Formula, Space group, Theory, Result, experiment
rhombohedral Sc3CrO6, R-3, rVV10, lattice constant a 8.853 Å; lattice constant c 10.295 Å, "a = 8.82, c = 10.22 Å"
antifluorite dipotassium sulfide, -, r2SCAN+D3, formation energy -1.30 eV/atom, "formation enthalpy -380.6 kJ/mol (powder, 298.15 K, National Bureau of Standards selected value from evaluated thermochemical measurements)"